Simulation summary

Formula; Symmetry; System; Theory; Remark; Highest-frequency Γ mode without LO–TO splitting [cm⁻¹]; experimental value
KCsBrI; No. 99; (100)-plane biaxial strain: +2%, cell clamped out of plane; DFT (PBEsol); without LO-TO splitting; 87; -
GaZn2Mn3; No. 123; -; PET-OMat-S (machine-learned potential); without LO-TO splitting; 243; -
In3RbSe2; No. 191; -; DFT (PBEsol); without LO-TO splitting; 146; -
ReTiNb2; No. 10; -1.2% (001) biaxial strain; PET-OMAD-S (machine-learned potential); without LO-TO splitting; 241; -
Co2PtPd; Pmmm; -; SevenNet-0 (machine-learned potential); without LO-TO splitting; 180; -
Zn2PBr; No. 160; (0001)-plane biaxial strain: +2%, cell clamped out of plane; PET-MAD-S 1.6+D3(BJ) (machine-learned potential); without LO-TO splitting; 372; -
WS2; -; free-standing 2D crystal; SCAN; without LO-TO splitting; 441; -
ZnCdS2; No. 156; -; DFT (PBEsol); without LO-TO splitting; 326; -
AlIn3SbAs3; No. 156; -; CHGNet 0.3.0 (machine-learned potential); without LO-TO splitting; 208; -
GeSi4C5; No. 156; in the SnSi4C5 lattice; DFT (PBEsol); without LO-TO splitting; 842; -
WMoCo6; P-6m2; -; EAM (force field); without LO-TO splitting; 294; -
AuCu3-type Sn3Th; -; -2% (001) biaxial strain; PET-MAD-S 1.6 (machine-learned potential); without LO-TO splitting; 144; -
Zn3MgCl8; No. 71; -; DFT (PBEsol); without LO-TO splitting; 333; -
Na2AuAlCl6; P4/mmm; -; PET-MAD-S 1.6 (machine-learned potential); without LO-TO splitting; 483; -
Sb2AlP2As; No. 8; -; MACE-MPA-0+D3(BJ) (machine-learned potential); "doubtful: it relaxed to a cell whose proportions differ from the given one's by over 8%; without LO-TO splitting"; 420; -
Sn2Mo; No. 180; -0.8% (0001) biaxial strain; DFT (PBEsol); without LO-TO splitting; 216; -
HgS; No. 186; -; Stillinger-Weber (force field); without LO-TO splitting; 349; HgS (P3121): highest zone-centre phonon 342 cm⁻¹ (Raman and infrared spectroscopy)
CdHf2; No. 139; -; DFT (PBEsol); without LO-TO splitting; 142; -
AlGaIn2Sb4; No. 25; -; r2SCAN+D3(BJ); without LO-TO splitting; 309; -
MoTe2; -; free-standing 2D crystal, strained +1% along both in-plane axes; DFT-LDA; without LO-TO splitting; 298; -
TaAlPb2O6; No. 123; -0.5% (001) biaxial strain; DFT (PBE); without LO-TO splitting; 692; -
LiCdH2; P4/mmm; -; MACE-MPA-0 (machine-learned potential); without LO-TO splitting; 1065; -
CdMgCl4; No. 10; -; PBEsol+D3; without LO-TO splitting; 326; -
NiRhAsBi; No. 156; -; PET-OMat-S (machine-learned potential); without LO-TO splitting; 236; -
ZrHf3O8; No. 65; -; SevenNet-l3i5 (machine-learned potential); without LO-TO splitting; 665; -
AlScMgO4; No. 160; +1.5% (0001) biaxial strain; DFT (PBE); without LO-TO splitting; 709; unstrained AlScMgO4 (alloy, R-3m): highest zone-centre phonon 840 cm⁻¹ (polarised Raman scattering)
Hg2SSe; No. 8; -; PET-MAD-S 1.6 (machine-learned potential); without LO-TO splitting; 255; -
TaWMoS6; -; sheet, +1.2% biaxial strain in its plane; DFT (PBEsol); without LO-TO splitting; 414; -
AlIn2P3; No. 156; -1% (11-20) biaxial strain; DFT (PBE); without LO-TO splitting; 425; -
NbP; I41md; -3% biaxial strain in the (110) plane; SevenNet-0 (machine-learned potential); without LO-TO splitting; 348; unstrained NbP (I41md): highest zone-centre phonon 391 cm⁻¹ (single crystal, Raman at room temperature)
PtCs2C2; No. 164; -; DFT (PBE); without LO-TO splitting; 1777; highest zone-centre phonon 1835 cm⁻¹ (powder, Raman)
In4PAs3; Cm; -; DFT (PBEsol); without LO-TO splitting; 298; -